Calculated properties

compound & symmetry & system & functional & remark & result & lab value \\
\hline
lanthanum yttrium oxide La$_{3}$YO$_{6}$ & P3m1 & - & PBEsol & doubtful & mean electron effective mass 1.68 m_e & - \\
diopside (calcium magnesium disilicate) & C2/c & (001) plane strained biaxially by +1% & LDA & - & energy relative to the unstrained cell 1.446 meV/atom; mean in-plane stress, positive in tension 2.426 GPa & - \\
ordered InAs$_{0.5}$Sb$_{0.5}$ & P$\bar{4}$m2 & - & PBEsol & doubtful & shear modulus (Hill average) 21.25 GPa; Young's modulus (Hill average) 55.80 GPa; elastic constant C11 79.89 GPa; elastic constant C12 30.06 GPa; elastic constant C13 39.16 GPa; elastic constant C33 70.65 GPa & - \\
GaAlNSb & R3m & - & LDA & - & volume 18 Å³/atom & - \\
strontium metaniobate (SrNb$_{2}$O$_{6}$) & P4/mmm & - & HSE06@PBE & - & theoretical smallest direct gap 4.031 eV & SrNb2O6 (P21/c): band gap 4.18 eV (powder, UV-vis diffuse reflectance absorption edge) \\
Sr3Hg3As2P & P-6 & - & r2SCAN & - & density of states within about 0.2 eV of the Fermi level 0.360 states/eV per atom & - \\
titanium tantalum vanadium silicide Ti$_{2}$TaVSi$_{4}$ & Pmm2 & +1.5% (001) biaxial strain, out-of-plane dimension fixed & PBE & - & mean distance to the nearest neighbour 2.650 Å; shortest distance from Ti to its first shell of neighbours 2.658 Å; longest distance from Ti to its first shell of neighbours 2.970 Å & - \\
WSSe & P$\bar{3}$m1 & - & PBE0@PBE & - & theoretical smallest direct gap 2.918 eV & WSSe (alloy, P63/mmc): optical gap 1.77 eV (1 layer, micro-photoluminescence peak) \\
ordered PbS$_{0.75}$Se$_{0.25}$ & Cmmm & - & RPBE & doubtful: it includes the strain energy of another functional's geometry & energy relative to the I4/mmm order -1.784 meV/atom & - \\
potassium platinum carbide K$_{2}$PtC$_{2}$ & P$\bar{3}$m1 & - & r2SCAN & - & theoretical band gap 1.1 eV & - \\
Cs$_{2}$Ca$_{2}$Cl$_{3}$Br$_{3}$ & Pmm2 & - & optB88-vdW & doubtful & hole mass (harmonic mean over directions) 1.460 m_e & - \\
ordered PbS$_{0.5}$Se$_{0.5}$ & Fd$\bar{3}$m & - & LDA & - & hole mass (harmonic mean over directions) 0.124 m_e & - \\